Calculated properties

PBE+D3(BJ) run on Sb₂Se₃ in Pnma, no. 62, (100) biaxial strain, ε = +0.75% finished: lattice parameter a = 11.60 Å, cell parameter along the b axis = 4.019 Å, c = 11.40 Å, mass per unit volume = 6.007 g cm⁻³, mean nearest-neighbour distance = 2.690 Å, shortest Sb–X distance (X in the first shell) = 2.637 Å; vs lab value: Sb2Se3 (Pnma): a = 11.781, b = 3.977, c = 11.631 Å (powder X-ray diffraction, on the paper's own axes); unstrained Sb2Se3 (Pnma): density 5.81 g/cm³ (300 K)
PBE+U run on B₄GdV in Pbam, no. 55 finished: lattice parameter a = 6.039 Å, cell parameter along the b axis = 11.70 Å, c = 3.482 Å
GGA-PBEsol run on FeMnP₂S₆, 2D slab finished: lattice parameter a = 5.865 Å, mean nearest-neighbour distance = 2.133 Å, separation of the outermost nuclei along the surface normal = 3.126 Å
LDA run on ideal beta-cristobalite GeO₂ in Fd3̄m, no. 227 (remark: doubtful) finished: lattice parameter a = 7.893 Å, mean nearest-neighbour distance = 1.709 Å
GGA-PBE run on β-Li₃O₄P, +2.4% axial strain in the [001] direction finished: lattice parameter a = 6.112 Å, cell parameter along the b axis = 5.257 Å, c = 5.016 Å, mass per unit volume = 2.386 g cm⁻³, mean nearest-neighbour distance = 1.712 Å, shortest Li–X distance (X in the first shell) = 1.949 Å; vs lab value: Li3O4P (Pmn21): a = 6.115, b = 5.239, c = 4.855 Å (diffraction, on the paper's own axes); unstrained Li3O4P (lithiophosphate, Pmn21): density 2.478 g/cm³
GGA-PBE run on gray antimony (Sb) finished: lattice parameter a = 4.377 Å, c = 11.53 Å, mass per unit volume = 6.345 g cm⁻³, mean nearest-neighbour distance = 2.950 Å, shortest Sb–X distance (X in the first shell) = 2.950 Å, maximum distance from Sb to its first-shell neighbors = 2.950 Å; vs lab value: a = 4.307, c = 11.273 Å (rhombohedral, hexagonal axes), density 6.68 g/cm³ (grey, 293 K)
GGA-PBE run on WMo in Cmmm, -0.75% biaxial strain in the (010) plane finished: lattice parameter a = 3.143 Å, cell parameter along the b axis = 4.518 Å, c = 4.453 Å, mass per unit volume = 14.70 g cm⁻³, mean nearest-neighbour distance = 2.725 Å, shortest W–X distance (X in the first shell) = 2.725 Å
PBE+U run on Fe₇O₁₅Sr₄Tm₂ in Cmmm, no. 65 finished: lattice parameter a = 4.008 Å, cell parameter along the b axis = 50.19 Å, c = 3.798 Å
rev-vdW-DF2 run on GeSi4C5 in R3m finished: lattice parameter a = 2.942 Å, c = 47.14 Å, mass per unit volume = 3.454 g cm⁻³, mean nearest-neighbour distance = 1.785 Å
GGA-PBE run on Cu₃Ni₃Sn₂ in Amm2, no. 38, (001) biaxial strain, ε = -1.5% finished: lattice parameter a = 4.250 Å, cell parameter along the b axis = 5.366 Å, c = 9.507 Å, mass per unit volume = 9.254 g cm⁻³, mean nearest-neighbour distance = 2.577 Å, shortest Sn–X distance (X in the first shell) = 2.632 Å
GGA-PBEsol run on As₂Fe₂LiNa in P4mm, no. 99 finished: lattice parameter a = 3.798 Å, c = 6.685 Å, mass per unit volume = 5.020 g cm⁻³, mean nearest-neighbour distance = 2.482 Å
GGA-PBE run on Si₄TaW in C2/m, no. 12, +1.5% axial strain in the [100] direction finished: lattice parameter a = 8.786 Å, cell parameter along the b axis = 3.244 Å, c = 6.525 Å, mass per unit volume = 9.212 g cm⁻³, mean nearest-neighbour distance = 2.647 Å, shortest Si–X distance (X in the first shell) = 2.634 Å